First-principles data

formula	symmetry	case	method	remark	result	experimental value
PtAg2Cu4	No. 139	-	HSE06 hybrid DFT	-	calculated band gap 0.00 eV	-
SrSnS2	No. 26	-	rVV10	-	transverse speed of sound in a polycrystal 2.333 km/s; elastic Debye temperature 257.6 K	-
ZnAl	No. 166	-	r2SCAN meta-GGA	doubtful	mean Fermi velocity 11.91 10⁵ m/s	-
Cu2InGaTe2Se2	No. 1	-	HSE06 hybrid DFT	without LO-TO splitting	highest zone-center phonon 229 cm⁻¹	-
ZnZr6Sn	No. 187	-	PET-OMAD-S (machine-learned potential)	-	volume 20.7 Å³ per atom	-
Ba4Pd3PtTe4	No. 5	-	r2SCAN meta-GGA	-	volume 29.5 Å³ per atom	-
Ag3BiTe4	No. 139	on the lattice of In3BiTe4	DFT (PBEsol)	without LO-TO splitting	highest zone-center phonon 77 cm⁻¹	-
HfNi6Sb	No. 123	-	r2SCAN meta-GGA	-	phonon-limited resistivity at 300 K 29.7 μΩ cm	-
BiTeF	No. 186	+1% biaxial strain in the (0001) plane	AM05	-	volume 27.9 Å³ per atom	-
KRhTe2	No. 166	-	r2SCAN meta-GGA	without LO-TO splitting	highest zone-center phonon 194 cm⁻¹	-
CaS2	No. 71	-	HSE06 hybrid DFT	-	volume 23.5 Å³ per atom	-
YAlGa	No. 187	on the lattice of YAlSi	DFT-LDA	-	density of states within about 0.2 eV of the Fermi level 0.506 states/eV per atom; mean Fermi velocity 5.339 10⁵ m/s	-
Mo	-	-	DFT (PBEsol)	-	volume 15.3 Å³ per atom	volume = 15.58 Å³/atom (diffraction)
In4GaP4Sb	No. 44	-	optB88-vdW	-	volume 27.0 Å³ per atom	-
AlBP2	P3m1	at 3 GPa	TM	-	volume 15.3 Å³ per atom	-
MgZn5Se4Te2	No. 157	-	PET-OMat-S+D3(BJ) (machine-learned potential)	-	bulk modulus 55 GPa	-
In2GaAsSb2	No. 156	-	PBE0-1/3+SOC	-	calculated band gap 0.88 eV	-
Ba2RuRhGe2	No. 115	+1% uniaxial strain along [100]	DFT (PBEsol)	-	lowest optical phonon at the zone centre (negative if imaginary) 71.96 cm⁻¹	-
Bi2In2S3O3	No. 1	-	r2SCAN meta-GGA	-	formation energy -0.94 eV per atom	-
Cs2BaMnBr6	P-3m1	-	r2SCAN meta-GGA	doubtful	hole mass (harmonic mean over directions) 2.475 m_e	-
LiH3O2	No. 12	-	HSE06+BSE	-	binding energy of the lowest direct exciton 1.391 eV; energy of the lowest bright exciton 5.674 eV; refractive index at 589 nm with excitons 1.620	refractive index = 1.46 (monoclinic, at 589 nm, least principal value, 298 K)
AlB2-type ZrB2	No. 191	-	HSE12+SOC	-	volume 10.1 Å³ per atom	volume = 10.18 Å³/atom (diffraction)
LiNaSO4	No. 82	-	PBEsol+D3	-	formation energy -1.95 eV per atom	-
Li2CuVS3Se	No. 8	-	r2SCAN+SOC	-	volume 24.2 Å³ per atom	-